## Ga$_4$Se$_3$S [R3m]
PBE+D3(BJ) results
calculated direct band gap: 0.914 eV

## Pb$_6$SSe$_2$Te$_3$ [C2]
PBE results
calculated direct band gap: 0.581 eV

## ScAlN$_2$ [P4/mmm]
GW (G0W0@PBE) results
calculated direct band gap: 1.712 eV

## HfSSe [P3m1], -3% (0001) biaxial strain
PBE0 results
calculated direct band gap: 2.633 eV

## Ge [P43212]
HSE06 results
calculated direct band gap: 1.032 eV

## Ga2TeSe [P-3m1], +1.5% uniaxial strain along [1-100], other dimensions held
PBE0 results
calculated direct band gap: 1.687 eV
experiment: GaTe0.5Se0.5 (alloy, monoclinic, C2/m): band gap 1.8 eV (nanostructure, photoluminescence)

## BaCd$_2$P$_2$ [P$\bar{3}$m1]
HSE06 results
calculated direct band gap: 1.509 eV
experiment: band gap 1.51 eV (extrapolated with Varshni's formula, for 0 K, by photoluminescence)

## 6H-cadmium iodide [P$\bar{3}$m1], +1.5% (0001) biaxial strain
HSE06@PBE results
calculated direct band gap: 3.154 eV
experiment: CdI2 (P63mc): smallest direct gap 3.8 eV (at an unstated temperature, by optical reflectivity, on a single crystal)

## Zr$_3$TiO$_8$ [I$\bar{4}$2m], +2% (001) biaxial strain
PBE results
calculated direct band gap: 3.300 eV

## Sr$_3$HfTi$_2$O$_9$ [Cmmm], 2 GPa
PBE results
calculated direct band gap: 2.639 eV

## Mg$_5$Zn$_3$O$_8$ [R3m]
HSE06 results
calculated direct band gap: 4.242 eV

## CdZnO$_2$ [P3m1]
HSE06+D3(BJ) results
calculated direct band gap: 1.470 eV